DFT results

With DFT (r2SCAN), we obtain for the (010) surface of HfZr2N3 (space group Immm) (4.5 Å film) a work function Φ of 2.55 eV.

With PW91, we obtain for a (001)-oriented surface of SeTi (space group Pnma, orthorhombic) (9.4 Å film) a work function Φ of 4.00 eV.

With DFT (PBEsol), we obtain for a (110)-oriented surface of Al2NbRuTi (space group I4mm, tetragonal) (8.7 Å film) a work function Φ of 4.32 eV.

With DFT (PBEsol), we obtain for a (110)-oriented surface of beta-Co (3.7 Å film) a work function Φ of 4.49 eV. Experiment gives Co (fcc, Fm-3m) a work function of 5 eV.

Calculations on a (100)-oriented surface of AlNaSi (space group P4/nmm, tetragonal) (6.1 Å film) with DFT (r2SCAN) yield a work function Φ of 3.84 eV.

Calculations on a (0001)-oriented surface of Cu2P2Zr (space group P-3m1, trigonal) (12.2 Å film) with DFT (PBEsol) yield a work function Φ of 4.65 eV.

Calculations on a (11-20)-oriented surface of AuCuSn2 (space group P-6m2, hexagonal) (10.6 Å film) with DFT (r2SCAN) yield a work function Φ of 4.41 eV.

With rev-vdW-DF2, we obtain for the (110) surface of TaNbC2 (space group P4/mmm) (6.7 Å film) a work function Φ of 3.90 eV.

With DFT (PBE), we obtain for a (110)-oriented surface of rock-salt NTi (10.5 Å film) a work function Φ of 3.15 eV. Experiment gives NTi (Fm-3m) a work function of 3.74 eV.

With DFT (PBEsol), we obtain for a (110)-oriented surface of InLiO (space group P4/mmm, tetragonal) (4.3 Å film) a work function Φ of 3.83 eV.

With DFT (LDA), we obtain for the (001) surface of FeB-type TiSi (space group Pnma) (7.4 Å film) a work function Φ of 4.30 eV.

With DFT (PBEsol), we obtain for a (11-20)-oriented surface of CGe5Si2 (space group P3m1, trigonal) (5.6 Å film) a work function Φ of 4.76 eV.

With DFT (LDA), we obtain for a (111)-oriented surface of Pb3Y (space group Pm-3m, cubic) (8.5 Å film) a work function Φ of 4.03 eV.

Calculations on a (11-20)-oriented surface of HfMoN2 (space group P-6m2, hexagonal) (7.4 Å film) with DFT (r2SCAN) yield a work function Φ of 3.97 eV.

Calculations on a (100)-oriented surface of CoGeRuSi (space group P2_1, monoclinic) (4.6 Å film) with DFT (PBE) yield a work function Φ of 4.43 eV.

Calculations on a (100)-oriented surface of AsFeLi (space group P4/nmm, tetragonal) (3.8 Å film) with DFT (PBEsol) yield a work function Φ of 4.20 eV.

With LAK, we obtain for a (001)-oriented surface of tetragonal AgO (6.9 Å film) a work function Φ of 4.55 eV.

With DFT (PBE), we obtain for a (100)-oriented surface of BaIn4 (space group I4/mmm, tetragonal) (4.9 Å film) a work function Φ of 3.80 eV.

With DFT (PBEsol), we obtain for a (100)-oriented surface of MoNb (space group Cmmm, orthorhombic) (12.8 Å film) a work function Φ of 3.82 eV.

Calculations on a (10-11)-oriented surface of hexagonal close-packed Rh (10.3 Å film) with DFT (PBEsol) yield a work function Φ of 5.22 eV. Measurements on Rh (Fm-3m) find a work function of 4.65 eV.

With DFT (PBEsol), we obtain for the (100) surface of NbP2 (space group C2/m) (15.4 Å film) a work function Φ of 3.73 eV.

With DFT (PBEsol), we obtain for the (100) surface of TaMo (space group Cmmm) (11.2 Å film) a work function Φ of 4.00 eV.

Calculations on bismuth replacing tin in a sheet of MgSnTe4Ti (1 in 4) with DFT (PBE) (remark: doubtful) yield a work function Φ of 4.89 eV.

Calculations on a (100)-oriented surface of Al2GaPtRu2 (space group Cmmm, orthorhombic) (10.6 Å film) with DFT (PBEsol) yield a work function Φ of 4.91 eV.

With PBE+D3(BJ), we obtain for a 2D sheet of NbS2Se2Sn (space group Pm, monoclinic) (3 layers) a work function Φ of 5.39 eV.

With DFT (PBEsol), we obtain for a (100)-oriented surface of Rh2SnV (space group I4/mmm, tetragonal) (8.0 Å film) a work function Φ of 4.39 eV.

Calculations on the (101) surface of β-Sn (space group I41/amd) (17.0 Å film) with DFT (LDA) yield a work function Φ of 4.36 eV. As measured, Sn (I41/amd) has a work function of 4.42 eV.

Calculations on the (001) surface of VPtNi (space group C2/c) (10.7 Å film) with DFT (PBEsol) yield a work function Φ of 5.10 eV.

Calculations on a (110)-oriented surface of Ag2La (space group Imma, orthorhombic) (8.0 Å film) with DFT (PBEsol) yield a work function Φ of 3.35 eV.

Calculations on a (100)-oriented surface of ReSi4Ta (space group C2/m, monoclinic) (15.8 Å film) with WC yield a work function Φ of 5.03 eV.

With DFT (LDA), we obtain for a (0001)-oriented surface of 2H-Ag (4.7 Å film) (remark: doubtful: the k-mesh, or the interpolation on it, may be too coarse) a work function Φ of 4.91 eV. Experiment gives Ag (phase not stated) a work function of 4.64 eV (one particular crystal face).

With DFT (PBEsol), we obtain for a film with its surfaces parallel to the (110) planes of Ni3Pd (about 8 Å thick ({111} on the underlying cubic axes), with In for the outermost Pd) a work function Φ of 4.72 eV.